First-principles data

At the DFT (PBEsol) level, cubic aluminum arsenide (under biaxial strain of +2% in the (111) plane, other dimensions fixed) shows an energy relative to the unstrained cell of 9.737 meV/atom and a mean in-plane stress, positive in tension of 3.278 GPa. According to DFT (r2SCAN), Pb4SSeTe2 (space group Pmm2) (-0.8% biaxial strain in the (010) plane) (remark: doubtful) has a mean electron effective mass of 0.17 m_e. At the DFT (PBEsol) level, WMoCuAl5 (space group P4/mmm, no. 123) (+1.5% [110]/[001] shear strain) shows a density of states within about 0.2 eV of the Fermi level of 0.118 states/eV per atom, an energy relative to the unstrained cell of 1.127 meV/atom and a shear stress of 1.672 GPa. According to DFT (PBE), beta-calcium has a density of states within about 0.2 eV of the Fermi level of 1.562 states/eV per atom, a mean Fermi velocity of 3.144 10⁵ m/s, an elastic constant C11 of 14.19 GPa, an elastic constant C12 of 17.94 GPa and an elastic constant C44 of 12.22 GPa. At the optB88-vdW level, IrSn2 (space group Fm-3m, no. 225) (at a pressure of 4 GPa) shows a volume of 22 Å³/atom. Measurements on IrSn2 (Fm-3m) at ambient pressure find a volume of 21.22 Å³/atom (diffraction). At the DFT (r2SCAN) level, ZnSiP2 (zinc silicon phosphide) (space group P3m1, no. 156) shows a computed band gap of 0.0 eV. In the lab, ZnSiP2 (chalcopyrite, I-42d) shows a band gap of 2.1 eV. At the PBE+D2 level, ZnGa6SiN8 (space group P-42m, no. 111) (remark: doubtful: it includes the strain energy of another functional's geometry) shows a formation energy of -0.6 eV/atom. At the DFT (LDA) level, IrPt2NiSi4 (space group Pm) shows a volume of 14 Å³/atom. At the DFT (PBE) level, MnCoTe2S2 (space group Pm, no. 6) (+2.4% isotropic strain within the (001) plane) (remark: doubtful) shows a net magnetic moment of 0.3 μB/atom. At the DFT (PBE) level, CaRh2O4 (space group Fd-3m, no. 227) (uniaxial strain ∥ [111]: +1.5%) shows a volume of 13 Å³/atom. As measured, unstrained CaRh2O4 (Pnma) has a volume of 10.48 Å³/atom (diffraction). According to revPBE+D3(BJ), rhombohedral aluminum carbide (space group R-3m, no. 166) has a computed smallest direct gap of 2.219 eV. According to DFT (PBEsol), Pb2HfTiO6 (space group P4/mmm, no. 123) has a volume of 13 Å³/atom.